Li9Mg2CdO3 [P-3m1] / r2SCAN / V/N 13.6 Å3/atom
CoPt [P4/nmm] / PBEsol / V/N 12.9 Å3/atom; vs experiment: CoPt (P4/mmm): volume 13.34 Å³/atom (diffraction)
tetragonal perovskite KNbO3, under biaxial strain of +1% in the (110) plane / r2SCAN / V/N 13.2 Å3/atom; vs experiment: unstrained KNbO3 (P4mm): volume 12.98 Å³/atom (diffraction)
Mn2V3GaS8 [R-3m] / PBEsol (remark: not the ground state) / V/N 17.9 Å3/atom
La4Y3AlO12 [P-1], +2.4% biaxial strain in the (100) plane / PBEsol / V/N 14.4 Å3/atom
BaW7O9 [P4/mmm] / HSE06 / V/N 11.9 Å3/atom
HfTiVTa2C5 [Pm], +1.6% biaxial strain in the (001) plane / MACE-MPA-0 (machine-learned potential) / V/N 11.1 Å3/atom
α-Ga4GeO8, uniaxial [010] strain of -1.5% / GFN1-xTB (tight binding) / V/N 11.5 Å3/atom; vs experiment: unstrained Ga4GeO8 (C2/m): volume 10.84 Å³/atom (diffraction)
HgZnSTe [R3m] / Stillinger-Weber (force field) / V/N 26.6 Å3/atom
Ga2SiO5 [Pnma] / MACE-MPA-0 (machine-learned potential) / V/N 11.7 Å3/atom
Mg2CdZnTe4 [Pmm2] / r2SCAN / V/N 32.7 Å3/atom
TaS2 [R-3m], uniaxial [11-20] strain of +3.6% / rev-vdW-DF2 / V/N 19.8 Å3/atom; vs experiment: unstrained TaS2 (Fmm2): volume 35.06 Å³/atom (diffraction)
SbGaO2Se [P4mm], -1.5% biaxial strain in the (001) plane / PBEsol+D3(BJ) / V/N 15.9 Å3/atom
FeRu2Rh [I-4m2] / SevenNet-l3i5 (machine-learned potential) (remark: not the ground state) / V/N 13.4 Å3/atom
ErZrBi [P4/nmm], pressurized to 6 GPa / SevenNet-0 (machine-learned potential) / V/N 24.8 Å3/atom
Pd8Sn3 [C2/m] / r2SCAN / V/N 16.2 Å3/atom
hexagonal close-packed Nb / TM / V/N 18.3 Å3/atom; vs experiment: Nb (Im-3m): volume 17.98 Å³/atom (diffraction)
Cu3TeSe3Br [R3m] / r2SCAN / V/N 23.4 Å3/atom
Cd3MgS2Se2 [Cmmm], uniaxial [010] strain of +1% / SOGGA11 / V/N 21.3 Å3/atom
CrNi6Ge [P4/mmm] / MS0 (remark: doubtful) / V/N 10.9 Å3/atom
Tb2O3 [P-3m1], under biaxial strain of +2% in the (0001) plane / r2SCAN / V/N 14.2 Å3/atom; vs experiment: unstrained Tb2O3 (C2/m): volume 14.19 Å³/atom (diffraction)
In2Al5GaTe4S4 [Cm], under biaxial strain of +3.6% in the (100) plane / rVV10 / V/N 28.9 Å3/atom
CoNiAgCu [Pmm2], uniaxial [001] strain of -0.5% / EAM (force field) / V/N 13.1 Å3/atom
L12 Pt3Ge / MS2 / V/N 14.9 Å3/atom